Simulation summary

Task: estimate the DD-RSH-CAM result for α-Na<sub>2</sub>UO<sub>4</sub> (+3% shear strain between [100] and [010]).
Answer: theoretical band gap 6.0 eV

Task: estimate the DFT-r2SCAN result for rhombohedral TiSn<sub>3</sub>S<sub>6</sub>Se<sub>2</sub> (R-3m).
Answer: lattice constant a 7.532 Å, lattice constant c 17.45 Å, density 4.383 g/cm³ and mean distance to the nearest neighbour 2.536 Å

Task: estimate the DFT-PBEsol result for tetragonal CuTlS<sub>2</sub> (P-4m2).
Answer: shear modulus (Hill average) 22.06 GPa, Young's modulus (Hill average) 59.63 GPa, elastic constant C11 105.2 GPa, elastic constant C12 38.04 GPa, elastic constant C13 58.16 GPa and elastic constant C33 83.78 GPa

Task: estimate the HSE06+BSE result for trigonal CdMg<sub>7</sub>S<sub>6</sub>Se<sub>2</sub> (P3m1) (+1% biaxial strain in the (0001) plane).
Answer: refractive index at 589 nm with excitons 2.289

Task: estimate the vdW-DF-C09 result for orthorhombic Ta<sub>6</sub>V<sub>2</sub>Pd (Immm) (+1% uniaxial strain along [010]).
Answer: density of states within about 0.2 eV of the Fermi level 0.907 states/eV per atom

Task: estimate the N12 result for tetragonal Nb<sub>3</sub>Si<sub>2</sub> (P4/mbm).
Answer: formation energy -0.9 eV/atom

In the lab, unstrained Tl2SnCl6 (Fm-3m) shows a volume of 27.53 Å³/atom (diffraction).
Q: What does DFT-PBEsol give for cubic Tl<sub>2</sub>SnCl<sub>6</sub> (Fm-3m) (-1.5% biaxial strain in the (001) plane)?
A: The volume is 26 Å³/atom.

Q: What does r2SCAN+D3(BJ)-ATM give for monoclinic C<sub>4</sub>H<sub>3</sub>N<sub>3</sub> (Pc) (+4.5% uniaxial strain along [001], other dimensions held)?
A: The electron effective mass is 3.63 m_e.

Q: What does DFT-HSE06 give for trigonal GePb<sub>8</sub>C<sub>3</sub> (P3m1) (+0.5% biaxial strain in the (0001) plane)?
A: The density of states within about 0.4 eV of the Fermi level is 0.332 states/eV per atom.

Task: estimate the DFT-r2SCAN result for L12 FePd3 (Pm-3m) (remark: doubtful).
Answer: mean Fermi velocity 3.746 10⁵ m/s

Q: What does DFT (LDA) give for Ba3Sb2P (P-62m) (remark: doubtful: it includes the strain energy of another functional's geometry)?
A: The formation energy is -1.0 eV/atom.

Task: estimate the DFT-r2SCAN result for rhombohedral KIrSe<sub>2</sub> (R-3m).
Answer: elastic constant C13 37.04 GPa, elastic constant C33 71.58 GPa, elastic constant C44 31.49 GPa, Poisson's ratio (Hill average) 0.262, longitudinal speed of sound in a polycrystal 3.983 km/s and transverse speed of sound in a polycrystal 2.262 km/s

Q: What does Hartree-Fock give for tetragonal EuCuSH (P4/nmm)?
A: The largest spin moment on one atom is 6.810 μB.

Task: estimate the DD-r2SCANH result for SrTlO6I (P312) (-2% uniaxial strain along [1-100]).
Answer: theoretical smallest direct gap 4.659 eV

Q: What does DFT-r2SCAN give for orthorhombic SrCa<sub>3</sub>Co<sub>2</sub>Ag<sub>2</sub>N<sub>2</sub> (Fmmm)?
A: The volume is 19 Å³/atom.

Measurements on C2H3N (Cmc21) at ambient pressure find a volume of 10.74 Å³/atom (206 K, diffraction).
Task: estimate the HSE06+D3 result for beta-acetonitrile (C<sub>2</sub>H<sub>3</sub>N) (at 2 GPa).
Answer: volume 9 Å³/atom